With HSE06, we obtain for a neutral vanadium-site vacancy in SrAgVTe<sub>3</sub> in P2<sub>1</sub>/m (supercell of 24 atoms) a mean density of states in a window of roughly ±0.4 eV centred on E<sub>F</sub> of 0.344 states/eV per atom, a spin polarisation in the vicinity of the Fermi level of 24.05 %, a total spin magnetic moment of the cell of 3.933 μ_B and a max. atomic spin moment m<sub>s</sub> of 2.211 μ_B.
Calculations on Ba substituting for Sr (site 1 of 2) in SrAuP in P-6m2 (1 out of 12) with r2SCAN+SOC yield a mean density of states in a window of roughly ±0.4 eV centred on E<sub>F</sub> of 0.160 states/eV per atom.
Calculations on Bi<sub>3</sub>Sb<sub>3</sub>Te<sub>8</sub> in C2/m with WC yield a mean density of states in a window of roughly ±0.4 eV centred on E<sub>F</sub> of 0.386 states/eV per atom.
With PBEsol, we obtain for SrCu<sub>3</sub>Ge<sub>2</sub> in P6<sub>3</sub>/mmc a mean density of states in a window of roughly ±0.4 eV centred on E<sub>F</sub> of 0.383 states/eV per atom.
Calculations on HfV<sub>2</sub>H<sub>4</sub> in I4<sub>1</sub>/a with MN12-L yield a mean density of states in a window of roughly ±0.4 eV centred on E<sub>F</sub> of 0.427 states/eV per atom.
With r²SCAN, we obtain for Li substituting for Co (site 3 of 3) in tricobalt tellurate in R3 (1 out of 12) (remark: not the ground state) a mean density of states in a window of roughly ±0.4 eV centred on E<sub>F</sub> of 0.406 states/eV per atom, a spin polarisation in the vicinity of the Fermi level of -75.46 %, a total spin magnetic moment of the cell of 34 μ_B and a max. atomic spin moment m<sub>s</sub> of 2.747 μ_B.
Calculations on Y<sub>6</sub>P<sub>2</sub>SbAs<sub>3</sub> in Cm with PBEsol yield a mean density of states in a window of roughly ±0.4 eV centred on E<sub>F</sub> of 0.162 states/eV per atom and an enthalpy of mixing ΔH<sub>mix</sub> from the P-3m1 end members Y<sub>3</sub>PSb<sub>2</sub> and Y<sub>3</sub>PAs<sub>2</sub> of 11.04 meV per atom.
With HSE06, we obtain for a neutral Mg vacancy (site 1 of 3) in Mg6CrMnO8 in P4/mmm (32-atom cell) a mean density of states in a window of roughly ±0.4 eV centred on E<sub>F</sub> of 0.041 states/eV per atom, a spin polarisation in the vicinity of the Fermi level of 100 %, a total spin magnetic moment of the cell of 16 μ_B and a max. atomic spin moment m<sub>s</sub> of 4.295 μ_B.
Calculations on C49 zirconium disilicide with HSE06 yield a mean density of states in a window of roughly ±0.4 eV centred on E<sub>F</sub> of 0.195 states/eV per atom.
Calculations on Ag substituting for Mg (12-fold site) in Mg<sub>2</sub>Rh in P-62m (1 out of 18) with PBEsol yield a mean density of states in a window of roughly ±0.4 eV centred on E<sub>F</sub> of 0.385 states/eV per atom.
Calculations on a neutral vanadium-on-Mo antisite in V<sub>2</sub>MoCr in Fm-3m (supercell of 32 atoms) with HSE06 yield a mean density of states in a window of roughly ±0.4 eV centred on E<sub>F</sub> of 0.831 states/eV per atom.
With HSE06, we obtain for Mo substituting for Sc in rock-salt scandium monoselenide (1 out of 16) a mean density of states in a window of roughly ±0.4 eV centred on E<sub>F</sub> of 0.475 states/eV per atom.
With r²SCAN, we obtain for WMoC in P-3m1 a mean density of states in a window of roughly ±0.4 eV centred on E<sub>F</sub> of 0.472 states/eV per atom.
Calculations on ordered LuCuCoAs<sub>1.5</sub>P<sub>0.5</sub> in C2 with r²SCAN yield a mean density of states in a window of roughly ±0.4 eV centred on E<sub>F</sub> of 0.389 states/eV per atom.
With PBEsol, we obtain for Ga<sub>3</sub>AlN<sub>3</sub>As in Cm a mean density of states in a window of roughly ±0.4 eV centred on E<sub>F</sub> of 0.068 states/eV per atom.
With r²SCAN, we obtain for Ca<sub>2</sub>Mg<sub>3</sub>ZnIn in P-1 a mean density of states in a window of roughly ±0.4 eV centred on E<sub>F</sub> of 0.484 states/eV per atom and an enthalpy of mixing ΔH<sub>mix</sub> from the C2/m end members Ca<sub>2</sub>Mg<sub>3</sub>Zn<sub>2</sub> and Ca<sub>2</sub>Mg<sub>3</sub>In<sub>2</sub> of 4.378 meV per atom.
Calculations on MnCu<sub>4</sub>In in P6<sub>3</sub>mc with HSE12 yield a mean density of states in a window of roughly ±0.4 eV centred on E<sub>F</sub> of 0.211 states/eV per atom, a spin polarisation in the vicinity of the Fermi level of 12.72 % and a max. atomic spin moment m<sub>s</sub> of 4.564 μ_B. As measured, MnCu4In (P63mc) has an ordered moment of 4.5 μB (for Mn, at 22 K, by neutron diffraction).
With r²SCAN, we obtain for a neutral Al-site vacancy (next to 4 Ag, 9 Al and 1 Sr) in SrAg<sub>5</sub>Al<sub>7</sub> in Cm (supercell of 26 atoms) a mean density of states in a window of roughly ±0.4 eV centred on E<sub>F</sub> of 0.287 states/eV per atom.
Calculations on neutral interstitial C in Cu<sub>3</sub>AsTe<sub>4</sub> in I-42m (supercell of 32 atoms) with PBEsol yield a mean density of states in a window of roughly ±0.4 eV centred on E<sub>F</sub> of 0.424 states/eV per atom.
Calculations on neutral interstitial H in Y<sub>8</sub>SbAs<sub>3</sub>Te<sub>4</sub> in R-3m (supercell of 32 atoms) with mBEEF yield a mean density of states in a window of roughly ±0.4 eV centred on E<sub>F</sub> of 0.344 states/eV per atom.
With rev-vdW-DF2, we obtain for ScFe<sub>3</sub> in R-3m a mean density of states in a window of roughly ±0.4 eV centred on E<sub>F</sub> of 1.000 states/eV per atom, a spin polarisation in the vicinity of the Fermi level of -4.62 % and a max. atomic spin moment m<sub>s</sub> of 1.773 μ_B.
Calculations on Ru substituting for Co (site 2 of 10) in Co<sub>10</sub>NiCu in P3m1 (3.33% Ru-doped) with PBEsol yield a mean density of states in a window of roughly ±0.4 eV centred on E<sub>F</sub> of 1.016 states/eV per atom, a spin polarisation in the vicinity of the Fermi level of -39.93 %, a total spin magnetic moment of the cell of 46.89 μ_B and a max. atomic spin moment m<sub>s</sub> of 1.678 μ_B.
With PBEsol, we obtain for a neutral Sc-on-Y antisite in Y<sub>2</sub>ScNiCu<sub>2</sub>Al<sub>3</sub> in Amm2 (supercell of 36 atoms) a mean density of states in a window of roughly ±0.4 eV centred on E<sub>F</sub> of 0.723 states/eV per atom.
Calculations on CoIn<sub>2</sub>Cu<sub>2</sub> in Fmmm with r²SCAN yield a mean density of states in a window of roughly ±0.4 eV centred on E<sub>F</sub> of 0.405 states/eV per atom, a spin polarisation in the vicinity of the Fermi level of -15.86 % and a max. atomic spin moment m<sub>s</sub> of 1.858 μ_B.
With rev-vdW-DF2, we obtain for Zn substituting for Cu (next to 4 Al and 10 Cu) in Ru<sub>2</sub>Cu<sub>7</sub>Al<sub>3</sub> in P3m1 (14.3% Zn-doped) a mean density of states in a window of roughly ±0.4 eV centred on E<sub>F</sub> of 0.530 states/eV per atom.
With OFR2, we obtain for a neutral Mo-site vacancy in VRuMo<sub>2</sub>O<sub>10</sub> in P4 (supercell of 28 atoms) a mean density of states in a window of roughly ±0.4 eV centred on E<sub>F</sub> of 0.176 states/eV per atom, a spin polarisation in the vicinity of the Fermi level of 51.42 %, a total spin magnetic moment of the cell of 1.636 μ_B and a max. atomic spin moment m<sub>s</sub> of 0.358 μ_B.
Calculations on B substituting for Ge (site 10 of 12) in ordered Sn<sub>0.25</sub>Ge<sub>0.75</sub> in Cm (1 out of 36) with optB88-vdW yield a mean density of states in a window of roughly ±0.4 eV centred on E<sub>F</sub> of 0.111 states/eV per atom.
With v2-sregTM, we obtain for a neutral Ir-site vacancy in MgTaIr<sub>2</sub> in P4/mmm (supercell of 32 atoms) a mean density of states in a window of roughly ±0.4 eV centred on E<sub>F</sub> of 0.573 states/eV per atom.
Calculations on Ti<sub>3</sub>Ta<sub>2</sub>C<sub>4</sub> in C2/m with HSE06 yield a mean density of states in a window of roughly ±0.4 eV centred on E<sub>F</sub> of 0.258 states/eV per atom.
Calculations on Pd substituting for Cu (site 2 of 2) in La<sub>2</sub>Cu<sub>3</sub>Ga in Fmmm (8.33% Pd-doped) with r2SCAN+D3(BJ)-ATM yield a mean density of states in a window of roughly ±0.4 eV centred on E<sub>F</sub> of 0.739 states/eV per atom.
Calculations on FeCo2PtN in P4/mmm with WC yield a mean density of states in a window of roughly ±0.4 eV centred on E<sub>F</sub> of 0.921 states/eV per atom, a spin polarisation in the vicinity of the Fermi level of -60.19 % and a max. atomic spin moment m<sub>s</sub> of 2.710 μ_B.
Calculations on a neutral Pd-site vacancy in BaPd<sub>2</sub>Al in R-3m (supercell of 52 atoms) with r²SCAN yield a mean density of states in a window of roughly ±0.4 eV centred on E<sub>F</sub> of 0.453 states/eV per atom.